First-principles data

Task: estimate the DFT (PBEsol) result for GaN in P42/mnm (at a pressure of 8 GPa).
Answer: mean atomic volume 11.4 Å^3/atom
In experiments on GaN (P63mc) at ambient pressure, the volume is 11.52 Å³/atom (diffraction).

Q: What does SG4 give for ZnSiAs2 in R3m?
A: The mean atomic volume is 21.5 Å^3/atom.

Task: estimate the DFT (PBEsol) result for YbPdLi4 in F-43m.
Answer: mean atomic volume 17.4 Å^3/atom

Q: What does BEEF-vdW give for InSbSeTe2 in C2/m (+2% strain applied along the [010] axis)?
A: The mean atomic volume is 32.9 Å^3/atom.